Simulation summary

WC run on ceria (CeO2), (001) biaxial strain, ε = -0.75% finished: volume = 13.1 Å³/atom [measured: unstrained CeO2 (Fm-3m): volume = 13.19 Å³/atom (295 K, diffraction)]
PET-OMat-S (machine-learned potential) run on NaLi5S3 (space group Imm2, No. 44) finished: volume = 16.9 Å³/atom